Calculated properties

| compound | symmetry | case | lab value | functional | remark | result |
|---|---|---|---|---|---|---|
| NaNb3O8 | Pmmn | Cl substituting for O (site 4 of 5), 1 in 32 | - | HSE06 | doubtful: it includes the strain energy of another functional's geometry | substitutional energy 4.6 eV |
| wolframite-type nickel molybdate | P2/c, no. 13 | Co substituting for Ni (CoNi), 1 out of 4 | undoped NiMoO4 (P2/c): band gap = 1.7 eV (polycrystal, 295 K, optical reflectance edge) | r2SCAN0 | not the ground state | calculated widest band gap in the vicinity of the Fermi level 3.723 eV; calculated HOMO-LUMO energy gap ΔEHL 3.723 eV; total spin magnetic moment of the cell 9 μ_B; highest spin moment of any atom 2.695 μ_B |
| Ag3In4Sn | P3m1, no. 156 | Cd substituting for In (CdIn) (next to 3 Ag and 9 In), 1 out of 16 | - | r2SCAN | doubtful: the cells may differ in a second way, such as a distortion that only some of them made, so their differences needn't come from the stated change | substitutional energy -0.1 eV |
| Ti2VNb2Cr2 | C2/m | - | - | PBEsol | - | mean atomic volume 15 Å³ per atom |
| MnRu2As | Fm-3m, no. 225 | - | - | PET-OMat-S (machine-learned potential) | - | longitudinal wave velocity of the polycrystalline aggregate 5.436 km s⁻¹; polycrystalline shear wave velocity 2.748 km s⁻¹; elastic Debye temperature θD 382.4 K |
| BaZn2Bi2(100) surface | I4/mmm, no. 139 | 10.0 Å slab | - | PET-OMat-S (machine-learned potential) | - | E_surf 0.3 J/m2 |
| HfTi4C2N3 | C2/m | neutral N-on-C antisite, 30-atom cell, from the pure elements | - | r2SCAN | - | energy of formation -1.6 eV |
| Mg2Ga2S2Se3 | - | Cl substituting for S (ClS) in a sheet, x_Cl = 12.5% | - | PBEsol | doubtful | total spin magnetic moment of the cell 0.124 μ_B; highest spin moment of any atom 0.034 μ_B |